crystal & space group & system & functional & remark & magnetic moment [μB per atom] & experiment \\
\hline
Sr$_2$Fe$_2$Ti$_4$O$_{13}$ & C2/m, monoclinic & - & PBE+U & - & 0.00 & - \\
Fe$_3$Co$_4$Ni$_5$ & P4/mmm, tetragonal & - & DFT-LDA & - & 1.43 & - \\
Nb2Fe3Ni & R-3m & spins parallel & PBEsol+SOC & - & 0.45 & - \\
Fe$_2$Pt$_3$Pd$_2$ & C2/m, monoclinic & - & optPBE-vdW & - & 1.02 & - \\
UCuSb & P6$_3$/mmc, hexagonal & - & DFT-LDA & - & 0.70 & - \\
C$_{12}$H$_8$Br$_2$CuN$_4$ & P$\bar{1}$, triclinic & - & DFT-LDA & - & 0.04 & - \\
CuZnS2O8 & C2/m & +2.25% biaxial strain in the (001) plane, other dimensions held & HSE06 hybrid DFT & - & 0.08 & - \\
Fe$_3$CoPt$_2$Ni$_2$ & Pmmm, orthorhombic & - & DFT (PBEsol) & - & 1.48 & - \\
NbMnNi$_2$ & I4/mmm, tetragonal & using the MoMnNi$_2$ cell parameters & OFR2 & - & 0.60 & - \\
H$_4$MnO$_2$Cl$_2$ & C2/m, monoclinic & +3% [001] uniaxial strain & HSE06 hybrid DFT & not the ground state & 0.56 & - \\
TiTe$_3$ & P4/mmm, tetragonal & +2% (110) biaxial strain & HSE06 hybrid DFT & - & 0.43 & - \\
Hf$_5$Ir$_4$Co & P4/mmm, tetragonal & - & HSE12s & not the ground state & 0.18 & - \\
CoPt$_7$ & Fm$\bar{3}$m, cubic & spin-polarized, FM & r2SCAN meta-GGA & doubtful & 0.55 & - \\
Gd$_3$AsO$_7$ & C222$_1$, orthorhombic & using the Gd$_3$NbO$_7$ cell parameters & DFT (PBEsol) & - & 1.91 & - \\
Fe$_2$TlTe$_3$ & Cmcm, orthorhombic & collinear uudd ordering & DFT (PBEsol) & - & 0.00 & - \\
SbNiF$_6$ & R$\bar{3}$, rhombohedral & at 3 GPa & HSE06 hybrid DFT & - & 0.12 & - \\
MgMn$_2$GeO$_6$ & R3, rhombohedral & - & DFT (PBEsol) & not the ground state & 0.80 & - \\
Fe3Sn & Pm-3n & - & DFT-LDA & - & 1.76 & Fe3Sn (P63/mmc): net moment = 1.7 μB/atom (at 2 K, by SQUID magnetometry, on a single crystal) \\
TiNbMn$_4$ & F$\bar{4}$3m, cubic & - & LDA+SOC & - & 0.33 & - \\
HfZrTi$_2$Mn$_2$Ru$_2$ & P$\bar{4}$m2, tetragonal & - & rVV10 & - & 0.07 & - \\
CmCl$_3$ & P6$_3$/m, hexagonal & - & HSE06 hybrid DFT & - & 1.75 & - \\
Co$_7$Ni & I4/mmm, tetragonal & using the Co$_7$Ir cell parameters & DFT (PBEsol) & doubtful: it relaxed to a cell whose proportions differ from the given one's by over 8% & 1.60 & - \\
Fe2AlB2 & Cmmm & spins up-up-down & r2SCAN meta-GGA & - & 0.17 & Fe2AlB2 (orthorhombic Fe2AlB2 type, Cmmm): saturation moment per atom = 0.5 μB (powder, SQUID magnetometry) \\
CoOF & P4$_1$2$_1$2, tetragonal & moments aligned in the same direction & DFT (PBEsol) & - & 0.66 & - \\